Simulation summary

formula, space group, system, method, remark, result, expt.
NiV2, "I4/mmm, #139", -, r²SCAN, doubtful: the cell is unstable against strain in DFT, elastic stiffness coefficient c11 225.9 GPa; elastic stiffness coefficient c12 257.7 GPa; elastic stiffness coefficient c13 158.5 GPa; elastic stiffness coefficient c33 293.6 GPa; elastic stiffness coefficient c44 48.00 GPa, -
GaPd3AuNi, "P-6m2, #187", -, RPA@r2SCAN, -, ΔH_f -0.2 eV/atom, -
K3AsS4, "I-43m, #217", at the lattice parameters of Rb3AsS4, HSE06+BSE, -, E_b^exc of the direct-exciton ground state 1.460 eV; spectral position of the lowest-energy bright exciton 2.703 eV, -
Mg2PN3, "Cmc2_1, #36", -, HSE06, -, length of lattice vector a 9.701 Å; b-axis lattice constant 5.641 Å; lattice constant c 4.693 Å; mass per unit volume 3.145 g/cm³; mean distance to the closest neighbouring atom 1.774 Å; distance from nitrogen to the closest atom in its first coordination shell 1.611 Å, "a = 9.759, b = 5.635, c = 4.743 Å (diffraction, on the paper's own axes)"
PtSn2S6, "C2/m, #12", -, PET-OMat-S+D3(BJ) (machine-learned potential), -, mean atomic volume 21 A^3/atom, -
BaZnGe2O6, R-3, on the lattice of SrZnGe2O6, mBJ, -, electron band mass 0.51 m_e, -
Pb3SSe2, C2/m, Immm order, HSE06, -, relative energy E_rel (reference: C2/c ordering) 0.148 meV atom⁻¹, -
MoSe3, "Imma, #74", -, TPSS, -, DOS near E_F (about ±0.2 eV) 0.700 states/eV per atom, -
CsCrS2O8, P-3, -, PBEsol+U, -, maximum local spin moment 2.891 μB, -
TiTa2Mo, Immm, -, HSE06, doubtful: it includes the strain energy of another functional's geometry, ΔH_f -0.1 eV/atom, -
chalcopyrite GaAgS2, -, "ε_[100] = +2%, uniaxial", HSE06, -, "calculated direct band gap 2.272 eV; strain-induced change in total energy 1.140 meV atom⁻¹; uniaxial stress (+ tensile, − compressive) 0.882 GPa", unstrained GaAgS2 (I-42d): band gap = 2.58 eV
Sn4Cu3Au, "C2/m, #12", -2.4% equibiaxial strain in (100), r²SCAN, -, length of lattice vector a 12.63 Å; b-axis lattice constant 4.119 Å; lattice constant c 7.081 Å; mass per unit volume 9.361 g/cm³; mean distance to the closest neighbouring atom 2.613 Å; distance from tin to the closest atom in its first coordination shell 2.627 Å, -
CTe2, "Pbcn, #60", "ε_biax = +1.6% in the (001) plane, all other strains zero", LDA, doubtful, directionally averaged hole effective mass (harmonic mean) 0.533 m_e, -
Co2MgO3, "Cmmm, #65", -, PBEsol, without LO-TO splitting, maximum zone-center phonon frequency (no LO-TO splitting) 683 cm^-1, -
SrGe3Te4, "Pm, #6", -, evGW0@r2SCAN, -, calculated bandgap 0.8 eV, -
CoAg2I4, "P-42m, #111", magnetic configuration: parallel, rVV10, -, mean atomic volume 37 A^3/atom, -
HfZr5S6, P-62m, -, TM, -, DOS near E_F (about ±0.4 eV) 0.390 states/eV per atom, -
SnCa2O4, "I4/mmm, #139", -, HSE06, -, calculated bandgap 4.6 eV, SnCa2O4 (Pbam): band gap = 5.05 eV
Sc2Si4O11, "P-1, #2", -, SCAN, -, calculated direct band gap 4.788 eV, -
Au4Cd3Sr, "P3m1, #156", -, PET-OMAD-S (machine-learned potential), -, elastic stiffness coefficient c44 8.97 GPa; ν_H 0.424; longitudinal acoustic velocity (polycrystalline average) 2.540 km/s; aggregate shear-wave velocity V_S 0.924 km/s; Debye temperature derived from elastic moduli 111.3 K, -
Ag4Ni2PtCo, "I4mm, #107", -, HSE06, -, magnetic moment per atom 0.5 μB/atom, -
C3H8ClNO4, "P2_1/c, #14", -, r2SCAN+D3(BJ)-ATM, doubtful, directionally averaged hole effective mass (harmonic mean) 5.413 m_e, -
GaCr6Ge, "Pm-3, #200", -, r²SCAN, -, ΔH_f 0.1 eV/atom, -
KGeVCl6, "C2, #5", ↑↑↓↓, LDA+U, -, maximum local spin moment 1.991 μB, -